Computed values

TlBi2 (P6/mmm) / DFT (PBEsol) / cell length a 5.619 angstrom / lattice parameter c 3.356 angstrom / crystallographic density Dx 11.26 g/cm3 / mean distance to the closest neighbouring atom 3.281 angstrom; vs measured: a = 5.68, c = 3.37 Å (hexagonal AlB2-type, powder XRD)
FePt2Ni6 (C2/m) / r2SCAN meta-GGA / cell length a 8.190 angstrom / cell parameter along the b axis 3.596 angstrom / lattice parameter c 7.697 angstrom / crystallographic density Dx 12.39 g/cm3 / mean distance to the closest neighbouring atom 2.461 angstrom / lattice angle β of the conventional cell 109.3 °
Mo₂Se₄Te₂Zr (No. 8), -1.5% biaxial strain parallel to (010) / r2SCAN+rVV10 / cell length a 13.51 angstrom / cell parameter along the b axis 3.512 angstrom / lattice parameter c 10.37 angstrom / crystallographic density Dx 6.714 g/cm3 / mean distance to the closest neighbouring atom 2.598 angstrom / shortest Se–neighbor distance in the first coordination shell 2.469 angstrom
Se₃Sn₂Sr (No. 71), uniaxial strain ε = +2.4% along [010] / HSE06 hybrid DFT / cell length a 4.318 angstrom / cell parameter along the b axis 6.248 angstrom / lattice parameter c 12.99 angstrom / crystallographic density Dx 5.327 g/cm3 / mean distance to the closest neighbouring atom 3.039 angstrom / shortest Se–neighbor distance in the first coordination shell 3.021 angstrom
InPd₆Te (No. 123), uniaxial strain ε = -1% along [110] / r2SCAN meta-GGA / cell length a 4.001 angstrom / lattice parameter c 8.125 angstrom / crystallographic density Dx 11.25 g/cm3 / mean distance to the closest neighbouring atom 2.812 angstrom / shortest Pd–neighbor distance in the first coordination shell 2.812 angstrom / distance from palladium to the furthest atom in its first coordination sphere 2.866 angstrom
B₂Fe₅Hf (No. 71) / r2SCAN meta-GGA / cell length a 3.183 angstrom / cell parameter along the b axis 6.571 angstrom / lattice parameter c 8.431 angstrom / crystallographic density Dx 9.027 g/cm3 / mean distance to the closest neighbouring atom 2.218 angstrom
BRh₆Sc₂ (No. 225) / r2SCAN meta-GGA / cell length a 7.977 angstrom / crystallographic density Dx 9.398 g/cm3 / mean distance to the closest neighbouring atom 2.230 angstrom
Co₆RhRu (No. 25), -1% biaxial strain parallel to (001) / DFT (PBEsol) / cell length a 2.524 angstrom / cell parameter along the b axis 7.910 angstrom / lattice parameter c 4.449 angstrom / crystallographic density Dx 10.42 g/cm3 / mean distance to the closest neighbouring atom 2.430 angstrom / shortest Rh–neighbor distance in the first coordination shell 2.519 angstrom
In₃Ti₄V (No. 139) / r2SCAN meta-GGA / cell length a 4.582 angstrom / lattice parameter c 13.63 angstrom / crystallographic density Dx 6.813 g/cm3 / mean distance to the closest neighbouring atom 2.809 angstrom / shortest Ti–neighbor distance in the first coordination shell 2.790 angstrom / distance from titanium to the furthest atom in its first coordination sphere 3.240 angstrom
AlIn₆Sb₇ (No. 160), uniaxial strain ε = +1% along [0001] / r2SCAN meta-GGA / cell length a 4.590 angstrom / lattice parameter c 79.58 angstrom / crystallographic density Dx 5.380 g/cm3 / mean distance to the closest neighbouring atom 2.804 angstrom / shortest In–neighbor distance in the first coordination shell 2.828 angstrom / distance from indium to the furthest atom in its first coordination sphere 2.862 angstrom
SnSi4O9 (C2), at 4.5 GPa / HSE06 hybrid DFT / cell length a 6.986 angstrom / cell parameter along the b axis 10.95 angstrom / lattice parameter c 4.327 angstrom / crystallographic density Dx 4.122 g/cm3 / mean distance to the closest neighbouring atom 1.669 angstrom / shortest O–neighbor distance in the first coordination shell 1.596 angstrom
BT2 (BaTi₂O₅) (No. 12), under an applied pressure of 12 GPa / r2SCAN meta-GGA / cell length a 16.62 angstrom / cell parameter along the b axis 3.847 angstrom / lattice parameter c 9.123 angstrom / crystallographic density Dx 5.493 g/cm3 / mean distance to the closest neighbouring atom 1.949 angstrom / shortest O–neighbor distance in the first coordination shell 1.721 angstrom; vs measured: BaTi2O5 (monoclinic, C2) at ambient pressure: density = 5.2 g/cm³ (single crystal)
Ti6IrCo (I4/mmm) / r2SCAN meta-GGA / cell length a 4.289 angstrom / lattice parameter c 13.61 angstrom / crystallographic density Dx 7.145 g/cm3 / mean distance to the closest neighbouring atom 2.689 angstrom
LaPdZn (No. 62), uniaxial strain ε = +1% along [001] / r2SCAN meta-GGA / cell length a 7.195 angstrom / cell parameter along the b axis 4.390 angstrom / lattice parameter c 8.195 angstrom / crystallographic density Dx 7.972 g/cm3 / mean distance to the closest neighbouring atom 2.788 angstrom / shortest Zn–neighbor distance in the first coordination shell 2.694 angstrom
Cl₃Ge (No. 148), under an applied pressure of 1 GPa / HSE06+D3 / cell length a 6.197 angstrom / lattice parameter c 20.92 angstrom / crystallographic density Dx 2.562 g/cm3 / mean distance to the closest neighbouring atom 2.117 angstrom / shortest Ge–neighbor distance in the first coordination shell 2.117 angstrom / distance from germanium to the furthest atom in its first coordination sphere 2.117 angstrom
Bi3NbO7 (C2221), +0.8% biaxial strain in the (010) plane / r2SCAN meta-GGA / cell length a 7.948 angstrom / cell parameter along the b axis 10.84 angstrom / lattice parameter c 7.675 angstrom / crystallographic density Dx 8.356 g/cm3 / mean distance to the closest neighbouring atom 2.130 angstrom / shortest O–neighbor distance in the first coordination shell 1.906 angstrom
Al₈Ir (No. 139), under an applied pressure of 5 GPa / r2SCAN meta-GGA / cell length a 8.250 angstrom / lattice parameter c 3.872 angstrom / crystallographic density Dx 5.143 g/cm3 / mean distance to the closest neighbouring atom 2.682 angstrom / shortest Al–neighbor distance in the first coordination shell 2.662 angstrom / distance from aluminum to the furthest atom in its first coordination sphere 2.854 angstrom
sodium carbodiimide (Na₂CN₂) (No. 12) / DFT (PBEsol) / cell length a 5.016 angstrom / cell parameter along the b axis 4.949 angstrom / lattice parameter c 5.480 angstrom / crystallographic density Dx 2.222 g/cm3 / mean distance to the closest neighbouring atom 1.707 angstrom / lattice angle β of the conventional cell 109.1 °
Mo₈Nb₂Ta (No. 12) / r2SCAN meta-GGA / cell length a 13.16 angstrom / cell parameter along the b axis 4.501 angstrom / lattice parameter c 6.960 angstrom / crystallographic density Dx 10.57 g/cm3 / mean distance to the closest neighbouring atom 2.724 angstrom / lattice angle β of the conventional cell 120.2 °
Al3N2As (I-4m2), -0.75% biaxial strain in the (001) plane / r2SCAN meta-GGA / cell length a 3.407 angstrom / lattice parameter c 14.07 angstrom / crystallographic density Dx 3.737 g/cm3 / mean distance to the closest neighbouring atom 2.017 angstrom / shortest As–neighbor distance in the first coordination shell 2.335 angstrom / distance from arsenic to the furthest atom in its first coordination sphere 2.335 angstrom
Ge₂NbSc₂Ti (No. 115), +1.5% biaxial strain parallel to (001) / r2SCAN meta-GGA / cell length a 3.971 angstrom / lattice parameter c 7.292 angstrom / crystallographic density Dx 5.428 g/cm3 / mean distance to the closest neighbouring atom 2.798 angstrom / shortest Sc–neighbor distance in the first coordination shell 2.857 angstrom / distance from scandium to the furthest atom in its first coordination sphere 2.867 angstrom
C₈Nb₃Si₅ (No. 156) / r2SCAN meta-GGA / cell length a 3.182 angstrom / lattice parameter c 21.60 angstrom / crystallographic density Dx 4.517 g/cm3 / mean distance to the closest neighbouring atom 1.937 angstrom / shortest Si–neighbor distance in the first coordination shell 1.878 angstrom / distance from silicon to the furthest atom in its first coordination sphere 1.956 angstrom
Si₇Sn₉ (No. 156) / r2SCAN meta-GGA / cell length a 4.275 angstrom / lattice parameter c 28.39 angstrom / crystallographic density Dx 4.675 g/cm3 / mean distance to the closest neighbouring atom 2.582 angstrom / shortest Sn–neighbor distance in the first coordination shell 2.580 angstrom / distance from tin to the furthest atom in its first coordination sphere 2.829 angstrom
Ge₃Ni₂Sc₂ (No. 63) / r2SCAN meta-GGA / cell length a 3.935 angstrom / cell parameter along the b axis 17.03 angstrom / lattice parameter c 6.564 angstrom / crystallographic density Dx 6.421 g/cm3 / mean distance to the closest neighbouring atom 2.480 angstrom / shortest Ni–neighbor distance in the first coordination shell 2.345 angstrom
Al₄AsN₂Sb (No. 25), -1% biaxial strain parallel to (100) / r2SCAN meta-GGA (remark: doubtful: the k-mesh, or the interpolation on it, may be too coarse) / cell length a 3.359 angstrom / crystallographic density Dx 4.253 g/cm3 / mean distance to the closest neighbouring atom 2.081 angstrom / shortest Sb–neighbor distance in the first coordination shell 2.587 angstrom / distance from antimony to the furthest atom in its first coordination sphere 2.714 angstrom / (100) out-of-plane strain 0.653 %
O₁₅SrV₁₀ (No. 64) / DFT (PBEsol) / cell length a 11.38 angstrom / cell parameter along the b axis 9.530 angstrom / lattice parameter c 9.334 angstrom / crystallographic density Dx 5.491 g/cm3 / mean distance to the closest neighbouring atom 1.956 angstrom / shortest O–neighbor distance in the first coordination shell 1.868 angstrom; vs measured: a = 11.574, b = 9.915, c = 9.324 Å (diffraction, on the paper's own axes)
CdHg₃S₄ (No. 160) / r2SCAN meta-GGA / cell length a 4.192 angstrom / lattice parameter c 40.99 angstrom / crystallographic density Dx 6.728 g/cm3 / mean distance to the closest neighbouring atom 2.563 angstrom / shortest S–neighbor distance in the first coordination shell 2.553 angstrom / distance from sulfur to the furthest atom in its first coordination sphere 2.574 angstrom
Ca2CdPBi (Cmc21), -0.75% uniaxial strain along [100] / HSE06 hybrid DFT / cell length a 4.396 angstrom / cell parameter along the b axis 17.59 angstrom / lattice parameter c 7.012 angstrom / crystallographic density Dx 5.298 g/cm3 / mean distance to the closest neighbouring atom 2.865 angstrom / shortest Cd–neighbor distance in the first coordination shell 2.680 angstrom
AuBiTe (No. 15) / HSE06 hybrid DFT / cell length a 12.17 angstrom / cell parameter along the b axis 4.735 angstrom / lattice parameter c 12.77 angstrom / crystallographic density Dx 10.01 g/cm3 / mean distance to the closest neighbouring atom 2.759 angstrom / lattice angle β of the conventional cell 105.8 °
Ga3AlPAs3 (Pmm2), +1.5% uniaxial strain along [100] / HSE06 hybrid DFT / cell length a 4.035 angstrom / cell parameter along the b axis 7.948 angstrom / lattice parameter c 5.584 angstrom / crystallographic density Dx 4.561 g/cm3 / mean distance to the closest neighbouring atom 2.419 angstrom / shortest Ga–neighbor distance in the first coordination shell 2.383 angstrom
CaO₆PbSn₂ (No. 123) / r2SCAN meta-GGA / cell length a 4.051 angstrom / lattice parameter c 8.106 angstrom / crystallographic density Dx 7.249 g/cm3 / mean distance to the closest neighbouring atom 2.185 angstrom / minimum pair distance r_min around Pb sites 2.865 angstrom
STeTi₆ (No. 38), Amm2-ordered, unlike-pair fraction 0% / r2SCAN meta-GGA / cell length a 8.057 angstrom / cell parameter along the b axis 3.437 angstrom / lattice parameter c 9.692 angstrom / crystallographic density Dx 5.530 g/cm3 / mean distance to the closest neighbouring atom 2.581 angstrom